Ba2CePtO6 (Fm-3m): theory against experiment

Volume. Calculations give 15.01 Å³/atom with r²SCAN, 15.31 Å³/atom with PBE, 15.02 Å³/atom with r²SCAN+U and 14.78 Å³/atom with HSE06. Measurements give 14.86 Å³/atom (diffraction).

Lattice constant a. Calculations give 8.437 Å with r²SCAN and 8.38 Å with PBEsol. In the lab it is 8.409 Å (diffraction).